{"formula": "KOH·4H2O", "sg": "P21/c, no. 14", "xc": "r²SCAN+rVV10", "density [g/cm³]": 1.62, "energy above competing phases [meV/atom]": -4, "cohesive energy [eV/atom]": 3.60}
{"formula": "potassium ferrite (KFeO2)", "sg": "P212121, no. 19", "xc": "PBE+U", "net moment [μB per atom]": 0.00}
{"formula": "Sr3Er4O9", "sg": "R3, no. 146", "xc": "DFT (r2SCAN)", "density [g/cm³]": 7.13, "energy above competing phases [meV/atom]": 57}
{"formula": "LaPtCd2", "sg": "Cmcm, no. 63", "case": "compare: mixture", "xc": "LDA against the same mixture", "energy in LDA above the mixture of its competing phases [meV per atom]": -30}
{"formula": "vanadium(II) fluoride (VF2)", "sg": "P-3m1, no. 164", "experiment": "VF2 (P42/mnm): volume = 12.44 Å³/atom (diffraction)", "xc": "r²SCAN+rVV10", "volume [Å³ per atom]": 12.0}
{"formula": "Rb2SiTe2S", "sg": "C2/m, no. 12", "xc": "DFT (r2SCAN)", "net moment [μB per atom]": 0.00}
{"formula": "Lu2B4O8(C2O4)", "sg": "C2, no. 5", "xc": "DFT (r2SCAN)", "volume [Å³ per atom]": 11.7}
{"formula": "RbTlF4", "sg": "P21/c, no. 14", "xc": "DFT (r2SCAN)", "net moment [μB per atom]": 0.00}
{"formula": "SrNb2O6", "sg": "Pmm2", "xc": "hybrid DFT (HSE06)", "net moment [μB per atom]": 0.00}
{"formula": "Cd13Sb10", "sg": "P-1, no. 2", "case": "gap: HSE06, wavelength: 589, thickness: 500", "xc": "an independent-particle absorption spectrum (r²SCAN+rVV10, shifted to HSE06's gap)", "computed height of the onset of absorption above the band gap [eV]": 0.21, "refractive index at 589 nm": 5.13, "birefringence at 589 nm": 0.951}
{"formula": "LiCoSn4", "sg": "I4/mcm, no. 140", "xc": "DFT (r2SCAN)", "density [g/cm³]": 7.46, "energy above competing phases [meV/atom]": 65, "cohesive energy [eV/atom]": 3.27, "states at Fermi level [per eV per atom]": 0.24}
{"formula": "CaBe2N2", "sg": "I4/mcm, no. 140", "xc": "AFQMC on cohesion (against r²SCAN)", "correction by AFQMC to the cohesive energy [eV per atom]": -0.16}
{"formula": "BaMgAu", "sg": "Pnma, no. 62", "xc": "DFT (PBE)", "net moment [μB per atom]": 0.00}
{"formula": "RbLuCdF6", "sg": "P-6, no. 174", "xc": "DFT (r2SCAN)", "volume [Å³ per atom]": 13.3}
{"formula": "Zr5Sb3Se", "sg": "P63/mcm, no. 193", "xc": "DFT (r2SCAN)", "volume [Å³ per atom]": 21.5}
{"formula": "cesium copper trichloride (CsCuCl3)", "sg": "P-3, no. 147", "experiment": "CsCuCl3 (P6122): volume = 26.94 Å³/atom (diffraction)", "xc": "r²SCAN+rVV10", "volume [Å³ per atom]": 40.9}
{"formula": "alpha-silver aluminate", "xc": "TASK", "computed excess of the least direct gap over the band gap in TASK [eV]": 1.65}
{"formula": "AgP2", "sg": "P21/c", "experiment": "volume = 18.76 Å³/atom (diffraction)", "xc": "r²SCANh", "volume [Å³ per atom]": 18.9}
{"formula": "BaAg2TiS4", "sg": "I-42m, no. 121", "xc": "DFT (r2SCAN)", "density [g/cm³]": 4.55, "energy above competing phases [meV/atom]": 9, "cohesive energy [eV/atom]": 4.28}
{"formula": "cubic perovskite potassium calcium fluoride", "xc": "vdW-DF-cx", "volume [Å³ per atom]": 17.4}
{"formula": "AgSbTeO6", "sg": "P312, no. 149", "xc": "hybrid DFT (HSE06)", "computed band gap [eV]": 1.89}
{"formula": "Ba2NBr", "sg": "R-3m, no. 166", "xc": "DFT (PBE)", "energy of formation [eV per atom]": -1.22}
{"formula": "Cs2GeBr4", "sg": "I4/mmm, no. 139", "xc": "hybrid DFT (HSE06)", "computed least direct gap [eV]": 1.79}
{"formula": "L12-ordered Fe3Pt", "experiment": "ordered moment = 2.7 μB (ordered fcc, for Fe), saturation moment per atom = 2.2 μB (Cu3Au (L1_2) type, ordered, extrapolated to 0 K, magnetization)", "xc": "DFT (PBE)", "largest atomic moment [μB]": 2.75, "magnetisation [T]": 1.89, "size of the spin polarisation at Fermi level [%]": 65, "lead of parallel spins over the best other order [meV per magnetic atom]": 39}